DFT results

According to DFT-PBEsol, Co2CdSi [P4/mmm] (remark: doubtful: it includes the strain energy of another functional's geometry) has an E_form of -0.27 eV atom⁻¹. At the PET-OMAD-S (machine-learned potential) level, YSc4N5 [Immm, orthorhombic] shows an E_form of -2.02 eV atom⁻¹. According to DFT (LDA), a sheet of MgH4ZnO4 [P2/m] (1 layer) has an E_form of -1.69 eV atom⁻¹. According to DFT (LDA), a sheet of GaSe (remark: doubtful: it includes the strain energy of another functional's geometry) has an E_form of -0.49 eV atom⁻¹. According to DFT-PBEsol, PtGa4 [Ccce, orthorhombic] has an E_form of -0.31 eV atom⁻¹. At the PBE+D3(BJ) level, Bi2As2Se3Te3 [Pm, monoclinic] shows an E_form of -0.15 eV atom⁻¹. At the DFT-PBEsol level, V6Bi3Sb [R3m] shows an E_form of 0.04 eV atom⁻¹. At the rev-vdW-DF2 level, CoNiGe2 [Pmc2_1, orthorhombic] (remark: doubtful: it includes the strain energy of another functional's geometry) shows an E_form of -0.31 eV atom⁻¹. According to PET-OMat-S+D3(BJ) (machine-learned potential), In2Ga2AlP4As [Cm, monoclinic] has an E_form of -0.32 eV atom⁻¹. At the PET-OMat-S+D3(BJ) (machine-learned potential) level, a 2D sheet of Mo2WS3Se3 shows an E_form of -0.71 eV atom⁻¹. Experiment gives TiO2 (tetragonal (γ)) a formation enthalpy of -944 kJ/mol (298 K). At the DFT-PBE level, pyrite-type TiO2 [Pa-3, cubic] shows an E_form of -2.81 eV atom⁻¹. According to DFT-r2SCAN, Lu2GaAlO6 [C2/m] (remark: doubtful: it includes the strain energy of another functional's geometry) has an E_form of -3.27 eV atom⁻¹. According to PET-MAD-S 1.6 (machine-learned potential), a sheet of HfSn2Te6 (remark: doubtful: it relaxed to a cell whose proportions differ from the given one's by over 8%) has an E_form of -0.38 eV atom⁻¹. At the MACE-MPA-0 (machine-learned potential) level, ZnCdTiSnO6 [R3] shows an E_form of -2.02 eV atom⁻¹. According to PW91, GeSi2N4 [I-42d] (remark: doubtful: it includes the strain energy of another functional's geometry) has an E_form of -0.68 eV atom⁻¹. When SnO (P4/nmm) is measured, the formation enthalpy is -280.7 kJ/mol (298 K). According to optB86b-vdW, α-SnO [P4/nmm, tetragonal] (remark: doubtful: it includes the strain energy of another functional's geometry) has an E_form of -1.47 eV atom⁻¹. At the PET-MAD-S 1.6 (machine-learned potential) level, Ge3Sn4Si [Cm] shows an E_form of 0.18 eV atom⁻¹. According to PET-OMat-S (machine-learned potential), In2CS [R3m, rhombohedral] has an E_form of 0.25 eV atom⁻¹. When PtSn (P63/mmc) is measured, the formation enthalpy is -117.2 kJ/mol (298 K, direct calorimetry). At the DFT-PBEsol level, NiAs-type PtSn [P63/mmc] shows an E_form of -0.60 eV atom⁻¹. At the revPBE+D3 level, a 2D sheet of Ga4Te2SeS (remark: doubtful: it includes the strain energy of another functional's geometry) shows an E_form of -0.41 eV atom⁻¹. According to MACE-MPA-0+D3(BJ) (machine-learned potential), Pb2HfTiO6 [Pmm2, orthorhombic] has an E_form of -2.65 eV atom⁻¹. At the DFT-PBE level, Al2PSb [Pmn21] shows an E_form of -0.35 eV atom⁻¹. According to MACE-MPA-0+D3(BJ) (machine-learned potential), a sheet of BiSbSeTe2 [P21/m] (1 layer) has an E_form of -0.16 eV atom⁻¹. At the PW91 level, Zr3TiLi4 [I4mm] shows an E_form of 0.10 eV atom⁻¹. At the SCAN level, Co2Ni2HfZrSi4 [C222, orthorhombic] (remark: doubtful: it includes the strain energy of another functional's geometry) shows an E_form of -0.79 eV atom⁻¹. According to DFT-PBEsol, TaWMo2 [P2/m] has an E_form of -0.09 eV atom⁻¹. At the DFT-PBEsol level, ScBC [P6_3/mmc, hexagonal] shows an E_form of -0.72 eV atom⁻¹. According to r2SCAN+rVV10, Hf2Sn2S3Te3Se2 [Pm] (remark: doubtful: it includes the strain energy of another functional's geometry) has an E_form of -0.85 eV atom⁻¹. According to DFT-r2SCAN, In2Al3As5 [R3m, rhombohedral] (remark: doubtful: it includes the strain energy of another functional's geometry) has an E_form of -0.50 eV atom⁻¹. At the DFT-r2SCAN level, Ta3NbO10 [Pm, monoclinic] shows an E_form of -2.96 eV atom⁻¹. According to SevenNet-l3i5 (machine-learned potential), Si2COS [Cc, monoclinic] has an E_form of -0.88 eV atom⁻¹. At the SevenNet-0+D3(BJ) (machine-learned potential) level, a 2D sheet of LaYGeI2 [R3m, rhombohedral] (layer count 1) shows an E_form of -1.45 eV atom⁻¹.